Computed values

- monoclinic AgAuCl4 [No. 15], (001) biaxial strain, ε = -1%: SOGGA11-X calculated electronic band gap 3.8 eV
- fluorite CdF2 [No. 225], -1.5% strain applied along the [111] axis: GW (G0W0@HSE06) calculated electronic band gap 6.5 eV [observed: unstrained CdF2 (Fm-3m): band gap 8.0 eV (approximate value)]
- triclinic SnPb3Cl4I4 [No. 1]: rVV10 (remark: doubtful: it relaxed to a cell whose proportions differ from the given one's by over 8%) calculated electronic band gap 2.2 eV
- trigonal CsSrBiBr6 [No. 149]: HISS calculated electronic band gap 4.8 eV
- wurtzite BAs, -4.5% [0001] uniaxial strain, lateral dimensions fixed: DFT-HSE06 calculated electronic band gap 1.5 eV [observed: unstrained BAs (zincblende, F-43m): band gap 1.83 eV (single crystal, UV-Vis transmission)]
- orthorhombic SiSe2 [No. 72], same cell size and shape as SiS2: r2SCAN+D3(BJ) (remark: doubtful: two programs disagree under rev-vdW-DF2) calculated electronic band gap 1.6 eV [observed: unstrained SiSe2 (phase not stated): band gap 2.4 eV]
- In3GaSe2S2 [R3m]: N12-SX calculated electronic band gap 1.6 eV
- orthorhombic Ga3AlPAs3 [No. 25], (001) biaxial strain, ε = +0.5%: DFT-r2SCAN calculated electronic band gap 1.5 eV
- monoclinic In3TeS2 [No. 12]: GW (G0W0@r2SCAN) calculated electronic band gap 1.7 eV
- rhombohedral AgSn2 [No. 166]: DFT (LDA) calculated electronic band gap 0.0 eV
- orthorhombic TiCrMo [No. 74]: HSEsol calculated electronic band gap 0.0 eV
- rhombohedral Cd2Zn2S3Te [No. 160]: DFT-HSE06 calculated electronic band gap 0.5 eV
- tetragonal PoGa2Se4 [No. 87]: DD-RSH-CAM calculated electronic band gap 2.2 eV
- tetragonal AgGaTe2 [No. 122], strained +2.4% in shear between [100] and [001]: DFT-HSE06 calculated electronic band gap 1.2 eV [observed: unstrained AgGaTe2 (chalcopyrite, I-42d): band gap 1.32 eV (300 K)]
- orthorhombic TiNbSi2 [No. 71]: DFT-PBEsol calculated electronic band gap 0.0 eV
- Ca2SnO4 [Pbam]: DD-RSH-CAM calculated electronic band gap 5.9 eV [observed: band gap 5.05 eV]
- 211 MAX phase V2AlC, +3% strain applied along the [1-100] axis: DFT-r2SCAN calculated electronic band gap 0.0 eV [observed: unstrained V2AlC (MAX phase, P63/mmc): band gap 0 eV (a metal, no gap)]
- Mg2CdHgTe4 [Pm]: DFT-HSE06 calculated electronic band gap 1.5 eV
- 10H-SiC [No. 156], +1% [0001] uniaxial strain, lateral dimensions fixed: mTASK calculated electronic band gap 2.7 eV [observed: unstrained SiC (2H, P63mc): band gap 3.2 eV]
- trigonal Ta2NbMo3C3 [No. 156]: mBEEF calculated electronic band gap 0.0 eV
- tetragonal MnN, +3% strain applied along the [110] axis: r2SCAN+rVV10 calculated electronic band gap 0.0 eV
- InMoO4F [C2/m], at 1.5 GPa: DFT-HSE06 calculated electronic band gap 5.5 eV
- GeSi5 [Imm2], +1% uniaxial strain along [001]: sX-LDA calculated electronic band gap 0.7 eV
- Bi2TeO6 [Ccce]: DD-RSH-CAM+SOC calculated electronic band gap 3.3 eV
- In2PSb [R3m]: HSE03 calculated electronic band gap 0.0 eV
- monoclinic YAgSe2 [No. 12], (010) biaxial strain, ε = -1%: LAK calculated electronic band gap 2.3 eV
- monoclinic AlNbO4: r2SCAN+D3(BJ)-ATM calculated electronic band gap 4.0 eV
- AgCu5 [Pmmm]: BEEF-vdW calculated electronic band gap 0.0 eV
- CaPdSb2O6 [R3], on the lattice of CaPdBi2O6: WC calculated electronic band gap 0.6 eV
- roquesite (CuInS2): DFT-HSE06 calculated electronic band gap 1.2 eV [observed: band gap 1.54 eV (chalcopyrite, 298 K)]
- tetragonal IrNiCu [No. 107]: HISS calculated electronic band gap 0.0 eV
- rhombohedral NaSnSb [No. 160]: SCAN (remark: doubtful: the gap is so narrow that the bands may be crossed or inverted) calculated electronic band gap 0.1 eV